BaSrInGaAl₂ (#44) by r2SCAN -> mean separation ⟨d⟩ between indium and its 4 closest neighbors 2.900 angstrom
WTa (#227) by r²SCAN+SOC -> mean atomic volume 16.8 Å^3/atom
BiSbAlS₄Br (#8) by r²SCAN+D3(BJ) -> lattice parameter a 12.05 angstrom, b lattice parameter 3.727 angstrom, lattice parameter c 9.401 angstrom, calculated density 5.011 g/cm^3, average nearest-neighbor distance ⟨dNN⟩ 2.543 angstrom, β angle of the conventional unit cell 117.3 degrees
ScSb₃S₆ (#148) by r2SCAN -> direction-averaged optical dielectric constant 8.591, directionally averaged long-wavelength refractive index 2.931
B2 TiCo (#221), ε_biax = +2% in the (110) plane by LDA (remark: doubtful) -> mean atomic volume 12.4 Å^3/atom
NbSi (#198) by r2SCAN -> calculated density 6.263 g/cm^3, average nearest-neighbor distance ⟨dNN⟩ 2.556 angstrom, lattice parameter a 5.044 angstrom, d_min(Nb–any atom) 2.556 angstrom
Cs₂KBr₃ (#164) by PBEsol -> mean atomic volume 42.6 Å^3/atom
Cd3AsBr3 (Pm) by r2SCAN -> mean atomic volume 34.4 Å^3/atom
LaPbSOCl (#6) by r²SCAN+rVV10 (remark: doubtful: the cell and its end members may not have kept one structure) -> formation energy referenced to the P21/m phases of LaPbO₂Cl and LaPbS₂Cl 36.70 meV per atom
RbLaSe₂ (#164) by B3LYP -> calculated min. direct gap 3.934 eV
AlIn₃Ga₂As₂P₄ (#5) by PET-OMAD-S (machine-learned potential) -> G_Hill 32.55 GPa, Hill-averaged Young's modulus 84.11 GPa, highest Γ-point phonon frequency of the simulation cell 397.6 cm^-1, formation energy referenced to the I4̄m2 phases of In₂GaAsP₂ and Al₂GaAsP₂ 1.772 meV per atom, Poisson's ratio (Voigt–Reuss–Hill average) 0.292, empirical-model Hv 4.915 GPa
FePdCu₂ (#99), under uniaxial strain of -1% in the [100] direction by r2SCAN -> lowest zone-center optical phonon frequency (negative if imaginary) 114.1 cm^-1
PbSiCSn (#156) by RPA@r²SCAN -> formation energy 0.65 eV per atom
CaLaPdGa (#216) by WC -> average DOS within approximately ±0.2 eV of the Fermi level 0.758 states/eV per atom, mean magnitude of the group velocity on the Fermi surface 4.137 10⁵ m/s
TlAgSe (#129) by LDA -> mean atomic volume 23.1 Å^3/atom; vs measured: TlAgSe (Pnma): volume = 25.11 Å³/atom (diffraction)
Ga₂Sb (#194), under uniaxial strain of +1.2% in the [0001] direction by LDA -> average DOS within approximately ±0.2 eV of the Fermi level 0.414 states/eV per atom
Ba₇SrO₈ (#187) by LAK (remark: doubtful: it includes the strain energy of another functional's geometry) -> formation energy referenced to the P63/mmc phases of BaO and SrO 12.73 meV per atom
MgSnCu3Ag (R3m) by r2SCAN -> formation energy -0.04 eV per atom
MgZn₃O₄ (#215) by PBEsol on HSE06 bands+SOC -> directionally averaged electron mobility at room temperature 243.8 cm²/Vs, μn (∥ stress, 300 K) 243.8 cm²/Vs, average μe perpendicular to the stress direction at room temperature 243.8 cm²/Vs
calcium thioaluminate (CaAl₂S₄) (#97) by SG4 -> C33 148.2 GPa, C44 26.96 GPa, Poisson's ratio (Voigt–Reuss–Hill average) 0.247, polycrystalline longitudinal elastic wave velocity vl 5.615 km s⁻¹, transverse wave speed cT in a polycrystalline solid 3.254 km s⁻¹, θD from the mean sound velocity 389.6 K
SrCu₂O₃ (#59) by BEEF-vdW -> mean atomic volume 14.0 Å^3/atom
Zn6SeSTe4 (I222) by PET-OMat-S+D3(BJ) (machine-learned potential) (remark: without LO-TO splitting) -> highest optical phonon frequency at Γ 272 cm^-1
Ca₂MgO₃ (#164) by PBEsol+SOC -> conduction-band effective mass 0.66 m0
MgGa (Pm-3m) by r2SCAN -> calculated density 4.182 g/cm^3, average nearest-neighbor distance ⟨dNN⟩ 2.894 angstrom, lattice parameter a 3.342 angstrom, average Mg-site bond length (8 nearest neighbors) 2.894 angstrom